Q: What does PBEsol give for Cu3VSeS3 in #160?
A: The ρ is 4.475 g/cm^3, the average nearest-neighbor distance is 2.240 Å, the cell length a is 7.669 Å, the length of lattice vector c is 9.107 Å, the average distance between Se and its 4 nearest neighbours is 2.387 Å and the average distance between S and its 4 nearest neighbours is 2.249 Å.

Task: estimate the PBE result for Ru4AlGe3 in Im-3m.
Answer: ρ 9.777 g/cm^3, average nearest-neighbor distance 2.616 Å, cell length a 6.041 Å, average distance between Ge and its 8 nearest neighbours 2.616 Å and average distance between Al and its 8 nearest neighbours 2.616 Å

Task: estimate the PBE result for Fe4Co3NiAl8 in #221.
Answer: ρ 5.973 g/cm^3, average nearest-neighbor distance 2.467 Å, cell length a 5.724 Å, average distance between Ni and its 8 nearest neighbours 2.503 Å and average distance between Co and its 8 nearest neighbours 2.471 Å

Q: What does PBE give for monoclinic caesium dihydrogen phosphate in #11?
A: The ρ is 3.083 g/cm^3, the average nearest-neighbor distance is 1.486 Å, the cell length a is 4.975 Å, the lattice parameter b is 6.462 Å, the length of lattice vector c is 8.018 Å and the lattice angle β of the conventional cell is 106.1 °.
In the lab, it shows a density of 3.2 g/cm³ (monoclinic) and a = 7.899, b = 6.325, c = 4.89 Å (200 K, experimental value quoted from Frazer et al., on the paper's own axes).

Q: What does PBE give for Ba3SiO5 in I4/mcm?
A: The ρ is 5.573 g/cm^3, the average nearest-neighbor distance is 2.137 Å, the cell length a is 7.387 Å, the length of lattice vector c is 11.36 Å and the average distance between Si and its 4 nearest neighbours is 1.657 Å.
As measured, it has a = 7.302, c = 11.218 Å (diffraction).

Task: estimate the r2SCAN result for ordered Hf1.5Zr2.5CN3 in #6.
Answer: ρ 9.423 g/cm^3, average nearest-neighbor distance 2.272 Å, cell length a 5.628 Å, lattice parameter b 3.249 Å, length of lattice vector c 10.76 Å and lattice angle β of the conventional cell 100.1 °

Q: What does PBEsol give for SrPbHfTiO6 in #47?
A: The ρ is 7.993 g/cm^3, the average nearest-neighbor distance is 2.137 Å, the cell length a is 4.026 Å, the lattice parameter b is 5.629 Å, the length of lattice vector c is 5.658 Å and the average distance between Sr and its 12 nearest neighbours is 2.818 Å.

Task: estimate the PBE result for ordered Hf0.25Zr0.25Ti0.5O2 in #6.
Answer: ρ 6.149 g/cm^3, average nearest-neighbor distance 1.981 Å, cell length a 5.355 Å, lattice parameter b 3.442 Å, length of lattice vector c 7.427 Å and lattice angle β of the conventional cell 103.3 °

Q: What does r2SCAN give for Sc2AlIn3N6 in #10?
A: The ρ is 6.520 g/cm^3, the average nearest-neighbor distance is 2.207 Å, the cell length a is 5.546 Å, the lattice parameter b is 3.199 Å, the length of lattice vector c is 7.830 Å and the lattice angle β of the conventional cell is 90.19 °.

Q: What does PBE give for BiSb5As6 in #8?
A: The ρ is 6.399 g/cm^3, the average nearest-neighbor distance is 2.682 Å, the cell length a is 7.872 Å, the lattice parameter b is 12.39 Å, the length of lattice vector c is 7.118 Å and the lattice angle β of the conventional cell is 108.7 °.

Task: estimate the r2SCAN result for La3Y3Nb2O14 in C2.
Answer: ρ 5.909 g/cm^3, average nearest-neighbor distance 2.115 Å, cell length a 7.443 Å, lattice parameter b 10.80 Å, length of lattice vector c 7.643 Å and lattice angle β of the conventional cell 90.08 °

Task: estimate the r2SCAN result for Sc3In4GaBAl3N12 in P3.
Answer: ρ 5.077 g/cm^3, average nearest-neighbor distance 1.917 Å, cell length a 5.735 Å, length of lattice vector c 10.61 Å, average distance between Ga and its 4 nearest neighbours 1.947 Å and average distance between In and its 4 nearest neighbours 2.151 Å